DFT results

Compound & Space group & Case & Method & Remark & Result & experiment \\
\hline
Si & Pm-3m & - & PET-OMAD-S (machine-learned potential) & - & volume 15.8 Å³ per atom & Si (Fd-3m): volume = 20.02 Å³/atom (diffraction) \\
In$_{3}$Li & Pm-3m & - & PBE & doubtful & DOS within ~0.2 eV of E$_{F}$ 0.414 states/eV per atom; ⟨v$_{F}$⟩ 11.20 10⁵ m/s & - \\
Ge$_{3}$C$_{2}$ & Cm & - & optB88-vdW & - & DOS within ~0.2 eV of E$_{F}$ 0.237 states/eV per atom & - \\
CdMnTe2 & R3m & - & r2SCAN & not the ground state & maximum local spin moment 4.343 Bohr magnetons & - \\
Re$_{2}$S$_{3}$Te & P3m1 & - & PBE & doubtful: it includes the strain energy of another functional's geometry & E$_{form}$ -0.14 eV/atom & - \\
ScCuS2 & P3m1 & - & PBEsol & without LO-TO splitting & highest phonon wavenumber at q = 0 (without LO–TO splitting) 371 cm-1 & - \\
MgZnO2 & P4/mmm & +3% biaxial strain in the (001) plane & PET-OMat-S+D3(BJ) (machine-learned potential) & - & strain energy per atom 13.35 meV atom⁻¹; average in-plane stress (tensile positive) 6.813 GPa & - \\
AlGa$_{2}$InSe$_{6}$ & Cm & - & TPSS & - & theoretical bandgap energy 0.55 eV & - \\
Zn$_{6}$SeS$_{2}$Te$_{3}$ & P31m & (0001) biaxial strain, ε$_{∥}$ = +1.6%, ε$_{⊥}$ = 0 & PET-OMat-S (machine-learned potential) & without LO-TO splitting & highest phonon wavenumber at q = 0 (without LO–TO splitting) 269 cm-1 & - \\
Al$_{2}$GaInSc$_{8}$N$_{12}$ & P-1 & biaxially strained by -3% in the (001) plane & r2SCAN & without LO-TO splitting & highest phonon wavenumber at q = 0 (without LO–TO splitting) 763 cm-1 & - \\
Zn$_{4}$MgS$_{5}$ & R3m & (0001) biaxial strain, ε$_{∥}$ = +3%, ε$_{⊥}$ = 0 & PBEsol & - & mean nearest-neighbour (NN) spacing 2.362 angstrom; shortest S–neighbor distance in the first coordination shell 2.347 angstrom; distance from sulfur to the furthest atom in its first coordination sphere 2.487 angstrom & - \\
BiNaO$_{2}$ & C2/m & - & LDA & - & harmonic average of the effective mass of holes over crystal directions 3.603 mₑ; structural energy difference relative to the P4mm form -41.70 meV atom⁻¹ & - \\
PbCsBrCl$_{2}$ perovskite & P4/mmm & uniaxial strain ε = +2.25% along [001] & GW (G₀W₀@PBE) & - & theoretical bandgap energy 2.70 eV & unstrained PbCsBrCl2 (alloy, Pnma): band gap = 2.88 eV \\
NiPt$_{2}$IrSi$_{4}$ & Pm & external pressure of 16 GPa & PBE & - & lattice constant a 5.327 angstrom; lattice constant b 3.430 angstrom; c lattice constant 5.863 angstrom; D$_{calc}$ 11.68 g/cc; mean nearest-neighbour (NN) spacing 2.353 angstrom; shortest Pt–neighbor distance in the first coordination shell 2.330 angstrom & - \\
SnSi3O8 & Immm & - & SevenNet-l3i5 (machine-learned potential) & - & bulk modulus B$_{0}$ 230 GPa & - \\
PdNi5Sn2 & Pmm2 & +6.75% shear strain between [100] and [010] & PBE & - & mean nearest-neighbour (NN) spacing 2.558 angstrom; shortest Ni–neighbor distance in the first coordination shell 2.523 angstrom; distance from nickel to the furthest atom in its first coordination sphere 2.900 angstrom & - \\